DFT results

Within PBEsol, GdPd3B [Pm-3m] is found to have a spin polarisation near the Fermi level of -4.62 %.

2H-AgAlO2 was studied in PBEsol, where its theoretical smallest direct gap equals 2.637 eV.

Co5CuTi6 [Cmmm] (-1% biaxial strain in the (100) plane) was studied in PBEsol, where its longest distance from Ti to its first shell of neighbours equals 2.578 Å and its strain normal to the (100) plane equals 1.153 %.

KAgBa2Sb2 [P-6m2] was studied in HSE06, where its theoretical band gap equals 0.0 eV.

Within PBEsol, Cs2SrSnGeTe4 [Cm] is found to have an electron effective mass of 0.31 m_e.

HfWS3Se [R3m] was studied in r2SCAN+D3(BJ), where its density of states within about 0.2 eV of the Fermi level equals 0.238 states/eV per atom.

Within PBEsol+SOC, PuSi3 [P4/mmm] is found to have a density of states within about 0.4 eV of the Fermi level of 0.922 states/eV per atom, a largest spin moment on one atom of 3.737 μB and a largest orbital moment on one atom, in size of 1.416 μB.

Gd2AgZn [P4/mmm] (+2% biaxial strain in the (001) plane, other dimensions held) was studied in PBEsol, where its magnetic moment equals 3.6 μB/atom.

Within r2SCAN, Cu2SnTe3 [Cc] (-1% uniaxial strain along [001]) is found to have a theoretical band gap of 0.0 eV.

NaLi2LaBi2 [P-3m1] was studied in r2SCAN, where its elastic Debye temperature equals 241.1 K.

Within HSE06, Ag3SF2 [Immm] is found to have a density of states within about 0.2 eV of the Fermi level of 0.191 states/eV per atom.

Fe7Al2 [P-3m1] (at 5 GPa) was studied in OFR2, where its theoretical band gap equals 0.0 eV.

Within r2SCAN, PtAlO4 [Pmmm] is found to have a theoretical band gap of 0.0 eV.

BaCuSO [Pmmm] (+0.75% uniaxial strain along [001]) was studied in r2SCAN+D3(BJ)-ATM, where its volume equals 20 Å³/atom.

Within PBE0@PBE, K3Ag3As2 [R-3m] is found to have a theoretical band gap of 2.5 eV.

LiTaSe3 [R3c] was studied in PBEsol, where its electron effective mass equals 0.34 m_e.

Within PBEsol, Sr4PBiSe [I4mm] (remark: without LO-TO splitting) is found to have a highest zone-center phonon of 272 cm-1.

ScNiBi2 [P4/nmm] (at 2 GPa) was studied in mBEEF, where its density of states within about 0.2 eV of the Fermi level equals 0.566 states/eV per atom.

Within SevenNet-l3i5 (machine-learned potential), Mg4Co8Al3Si [Pm-3m] is found to have a formation energy of -0.3 eV/atom.

Within MACE-MPA-0 (machine-learned potential), Nb3Ru6AlNi2 [Immm] is found to have a bulk modulus of 249 GPa.

CaCu5-type LaNi5 [P6/mmm] was studied in r2SCAN+SOC, where its density of states within about 0.2 eV of the Fermi level equals 0.702 states/eV per atom, its largest spin moment on one atom equals 0.423 μB and its largest orbital moment on one atom, in size equals 0.030 μB.

Within r2SCAN, Ba3LaCu4 [P4/mmm] (on the lattice of Ba3LaAu4) is found to have a mean distance to the nearest neighbour of 3.185 Å and a mean distance from the Cu site to its first shell of neighbours of 3.257 Å.

Within HSE12s, TaPd2In [P4/mmm] (on the lattice of ZrPd2In) is found to have a theoretical band gap of 0.0 eV.

As measured, Ba3SnO (Pm-3m) at ambient pressure has a = 5.444 Å (single crystal, 295 K, single-crystal XRD). antiperovskite Ba3SnO (at 6 GPa) was studied in r2SCAN, where its lattice constant a equals 5.261 Å, its density equals 6.233 g/cm³, its mean distance to the nearest neighbour equals 2.849 Å, its shortest distance from Sn to its first shell of neighbours equals 3.720 Å, its longest distance from Sn to its first shell of neighbours equals 3.720 Å and its change in volume equals -10.85 %.